First-principles data

Compound & Symmetry & Case & Functional & Remark & Result & lab value \\
\hline
VPdNi6 & P4/mmm & - & r2SCAN meta-GGA & - & D(E) averaged from about 0.4 eV below to about 0.4 eV above E$_{F}$ 1.075 states/eV per atom; electron spin polarization in an energy window around E$_{F}$ -40.88 %; maximum site-projected spin moment 0.448 Bohr magnetons & - \\
triclinic Co$_{8}$P$_{8}$Te$_{5}$Se$_{3}$ & P1 & - & HSEsol & - & effective mass of electrons 1.07 m_0 & - \\
K2LiAlH6 & Fm-3m & Ba substituting for K, 1 in 8 & HSE06 hybrid DFT & - & calculated largest gap near E$_{F}$ 3.308 eV; calculated HOMO-LUMO energy gap ΔE$_{HL}$ 0.000 eV & - \\
TiO$_{2}$-II & - & Ti-site Ag (Ag$_\text{Ti}$), 25% Ag-doped & DFT (PBEsol) & doubtful: the moment doesn't fit the electron count, so bands are partly filled on this k-mesh & calculated largest gap near E$_{F}$ 1.384 eV; calculated HOMO-LUMO energy gap ΔE$_{HL}$ 0.000 eV & TiO2 (Pbcn): band gap = 3.18 eV (powder, nanostructure, valence-loss EELS and UV-VIS diffuse reflectance) \\
rhombohedral Ca$_{4}$In$_{3}$ & R-3 & - & PET-OMat-S (machine-learned potential) & - & mean atomic volume 30.1 Å³/atom & - \\
tetragonal ReCr$_{2}$O$_{6}$ & P4$_{2}$/mnm & (001) face, thickness t = 9.0 Å & vdW-DF-C09 & - & maximum site-projected spin moment 2.766 Bohr magnetons & - \\
PoSe3 & Im-3m & (001) surface, 14.7 Å film & HSE06 hybrid DFT & doubtful: it includes the strain energy of another functional's geometry & surface energy γ 0.09 J m-2 & - \\
monoclinic Fe$_{2}$Co$_{5}$Pd$_{5}$ & C2/m & - & EAM (force field) & - & B$_{0}$ 183 GPa & - \\